Calculated properties

Within PBEsol, MgZnO2 (space group P4/mmm) (-1.5% biaxial strain in the (001) plane) is found to have a volume of 9 A^3/atom.
indium monotelluride (space group C2/m) was studied in LDA, where its volume equals 30 A^3/atom. When InTe (Fm-3m) is measured, the volume is 29.22 Å³/atom (diffraction).
Within PBEsol, A15 Nb3Al (space group Pm-3n) is found to have a volume of 17 A^3/atom.
Within EAM (force field), MoAl2 (space group P4/mmm) (+0.75% biaxial strain in the (001) plane) is found to have a volume of 22 A^3/atom.
ordered Ge0.5Si0.5O2 (space group F-43m) was studied in PBEsol, where its volume equals 19 A^3/atom.
Cr (space group Fm-3m) was studied in SevenNet-0 (machine-learned potential), where its volume equals 12 A^3/atom. Experimentally, Cr (Fm-3m) has a volume of 12.46 Å³/atom (diffraction).
Within r²SCAN, ordered Mg0.25Zn0.75O (space group Cc) (-2% biaxial strain in the (001) plane) is found to have a volume of 12 A^3/atom.
AsIn3P2 (space group P3m1) (+1.5% biaxial strain in the (0001) plane) was studied in PBE, where its volume equals 28 A^3/atom.
CoFeNiPd (space group P4mm) was studied in EAM (force field), where its volume equals 12 A^3/atom.
Sc2Al (space group P63/mmc) was studied in r²SCAN, where its volume equals 21 A^3/atom.
Within SCAN, Mg2AgCd (space group Fm-3m) is found to have a volume of 19 A^3/atom.
Within PET-OMat-S (machine-learned potential), AlGaO3 (space group R-3) (at 3 GPa) is found to have a volume of 9 A^3/atom.